DFT results

## HgC4N2H4Br2 (C2/m)
evGW0@r2SCAN results
calculated widest gap near the Fermi level: 4.704 eV
calculated gap between filled and empty levels: 4.704 eV

## hexagonal YGaO$_3$ (P6$_3$cm), point defect Ta$_\text{Ga}$, 1 in 6
hybrid DFT (HSE06) results
calculated widest gap near the Fermi level: 2.267 eV
calculated gap between filled and empty levels: 2.078 eV

## La3AgSnS7 (P63)
DD-PBE0 results
calculated widest gap near the Fermi level: 3.013 eV
calculated gap between filled and empty levels: 3.013 eV

## KGaH (C2/m), Cs substituting for K, 1 in 24
hybrid DFT (HSE06) results
remark: doubtful
calculated widest gap near the Fermi level: 0.260 eV
calculated gap between filled and empty levels: 0.260 eV

## AuPSe$_4$ (P$\bar{1}$), point defect Ge$_\text{P}$, 1 in 6
HSE06+D3(BJ) results
calculated widest gap near the Fermi level: 1.300 eV
calculated gap between filled and empty levels: 0.000 eV

## Mg$_2$AgInS$_4$ (I$\bar{4}$2m), point defect Sb$_\text{Mg}$, 1 in 10
r2SCANh results
calculated widest gap near the Fermi level: 2.264 eV
largest spin moment on one atom: 0.030 μB

## SrSeO$_3$ (Pnma), point defect Sb$_\text{Se}$, 12.5% Sb
hybrid DFT (HSE06) results
calculated widest gap near the Fermi level: 2.571 eV
calculated gap between filled and empty levels: 1.323 eV
net spin moment of the cell: 1 μB
largest spin moment on one atom: 0.234 μB

## AcTlI, two-dimensional (2D) nanosheet
HISS results
calculated widest gap near the Fermi level: 0.769 eV
calculated gap between filled and empty levels: 0.769 eV

## chalcopyrite AgGaSe$_2$
hybrid DFT (HSE06) results
calculated widest gap near the Fermi level: 1.389 eV
calculated gap between filled and empty levels: 1.389 eV
observed: band gap = 1.83 eV (polycrystal, 10 K, photoluminescence)

## stannite Cu2HgGeS4 (I-42m), Sc substituting for Ge, 1 in 4
hybrid DFT (HSE06) results
calculated widest gap near the Fermi level: 1.308 eV
calculated gap between filled and empty levels: 0.000 eV
observed: undoped Cu2HgGeS4 (high-temperature orthorhombic, Pmn21): band gap = 1.6 eV

## ordered Hf$_{0.5}$Zr$_{0.5}$O$_2$ (I4$_1$/a), point defect H$_\text{i}^{0}$, 24-atom cell
DFT (PBEsol) results
calculated widest gap near the Fermi level: 3.694 eV
calculated gap between filled and empty levels: 0.000 eV

## Cd$_2$Zn$_4$S$_3$Se$_3$ (P3m1), point defect Sb$_\text{S}$ (site 1 of 3), 1 in 12
hybrid DFT (HSE06) results
remark: doubtful
calculated widest gap near the Fermi level: 1.337 eV
net spin moment of the cell: 0.000 μB
largest spin moment on one atom: 0.000 μB

## Rb2KRhCl6 (P-3m1), S substituting for Cl, 1 in 18
DD-PBE0 results
calculated widest gap near the Fermi level: 4.046 eV
calculated gap between filled and empty levels: 4.046 eV
net spin moment of the cell: 1 μB
largest spin moment on one atom: 0.565 μB

## ordered Sc$_{0.375}$Ga$_{0.375}$Al$_{0.25}$N (Cmm2)
DFT (PBEsol) results
calculated widest gap near the Fermi level: 2.475 eV
calculated gap between filled and empty levels: 2.475 eV

## CaSnBr$_4$ (C2/m)
r2SCAN+rVV10 results
calculated widest gap near the Fermi level: 2.768 eV
calculated gap between filled and empty levels: 2.768 eV

## MgInGaO$_4$ (Imma), point defect In$_\text{Ga}^{0}$, 28-atom cell
r2SCAN+D4 results
calculated widest gap near the Fermi level: 2.611 eV
calculated gap between filled and empty levels: 2.611 eV